Q: What does PBE give for orthorhombic MgZnF4 (Cmmm)?
A: The G_VRH is 40.39 GPa and the Hill-averaged Young's modulus is 106.2 GPa.

Q: What does r2SCAN give for tetragonal AuO2(001) (I41/amd) (4.7 Å film)?
A: The work function φ is 6.83 eV.

Task: estimate the PBEsol result for trigonal GdY2N3(11-20) (P-3m1) (5.2 Å film).
Answer: work function φ 2.70 eV

Task: estimate the PET-OMat-S+D3(BJ) (machine-learned potential) result for tetragonal Cs5Sr2Bi3 (I4/mmm).
Answer: elastic constant C44 7.06 GPa, highest zone-center phonon frequency of the computed cell 110.8 cm⁻¹, Voigt-Reuss-Hill Poisson ratio ν_VRH 0.265, isotropic aggregate VP 2.212 km s⁻¹, transverse wave speed cT in a polycrystalline solid 1.251 km s⁻¹ and Debye characteristic temperature from elastic data 112.2 K

Task: estimate the PET-OMat-S (machine-learned potential) result for LaCuPt4 (Cmmm).
Answer: bulk elastic modulus 155 GPa

Task: estimate the PBE result for W (Im-3m).
Answer: average DOS within approximately ±0.4 eV of the Fermi level 0.482 states/eV per atom

Task: estimate the r2SCAN+D3(BJ) result for a free-standing 2D crystal of monoclinic HfZrS4 (C2/m) (2 layers).
Answer: ionization energy 6.72 eV

Q: What does optB88-vdW give for a neutral C vacancy in Ti4CN3 (R-3m) (32-atom cell)?
A: The average DOS within approximately ±0.4 eV of the Fermi level is 0.400 states/eV per atom.

Task: estimate the PBE result for the neutral V_N defect (site 4 of 7) in monoclinic W6MoN7 (Cm) (42-atom cell).
Answer: average DOS within approximately ±0.4 eV of the Fermi level 0.469 states/eV per atom

Q: What does HSE06 give for a sheet of rhombohedral Sb2Te3 (R-3m) (3 layers)?
A: The conduction band minimum below the vacuum level is 4.32 eV.

Task: estimate the r2SCAN result for In substituting for Tl in Tl (P63/mmc) (under -1% of biaxial strain in the (0001) plane, 1 in 36).
Answer: average DOS within approximately ±0.4 eV of the Fermi level 0.436 states/eV per atom

Q: What does SCAN give for InGa3Te2Se2 (P3m1)?
A: The calculated largest energy gap near the Fermi level is 0.743 eV and the calculated highest occupied to lowest unoccupied eigenvalue gap is 0.743 eV.

Q: What does PBEsol+D3(BJ) give for corundum-type In2O3(0001) (12.1 Å film)?
A: The calculated Eg is 1.29 eV.
In the lab, bulk In2O3 (corundum type, R-3c) shows a band gap of 3.0 eV (approximate).

Q: What does SevenNet-0 (machine-learned potential) give for wurtzite CdS (P63mc)?
A: The average volume per atom is 26.3 Å³ per atom.
In experiments on it, the volume is 25.12 Å³/atom (diffraction).

Task: estimate the PBEsol result for tetragonal Hg2Ba4CoCuO8 (I4/mmm).
Answer: net magnetic moment μ 0.11 μB/atom

Task: estimate the PBE result for CsScBrCl2 (P4/mmm).
Answer: ΔHf -1.87 eV/atom

Task: estimate the HSE06 result for the (110) surface of dreyerite (BiVO4) (10.5 Å film).
Answer: calculated Eg 3.89 eV

Task: estimate the mBJ result for orthorhombic Na2SeO4 (Fddd) (remark: doubtful).
Answer: directionally averaged hole effective mass (harmonic mean) 7.180 m_0

Q: What does PBEsol give for the (110) surface of MoReS2Te2 (Imm2) (5.0 Å film)?
A: The work function φ is 4.77 eV.

Q: What does LDA give for GaAs(110) (22.4 Å film)?
A: The conduction band minimum below the vacuum level is 4.67 eV.
Measurements on it find an electron affinity of 4.07 eV (single crystal, (110) face, photoelectric threshold minus gap).

Q: What does vdW-DF give for the As_S defect (next to 3 Ti) in trigonal HfTiS4 (P-3m1) (1 in 16) (remark: doubtful)?
A: The total magnetic moment per cell is 0.247 μB and the maximum local spin moment is 0.084 μB.

Task: estimate the PBE result for orthorhombic HfSi2(100) (Fddd) (3.8 Å film).
Answer: average DOS within approximately ±0.2 eV of the Fermi level 0.514 states/eV per atom

Q: What does r2SCAN give for the (110) surface of RuRhAl2 (P4/mmm) (8.4 Å film) (remark: doubtful: it includes the strain energy of another functional's geometry)?
A: The γ_surf is 2.38 J m⁻².

Task: estimate the WC result for the neutral V_Si defect (site 2 of 5) in 15R-SiC (70-atom cell).
Answer: total magnetic moment per cell 2 μB and maximum local spin moment 0.590 μB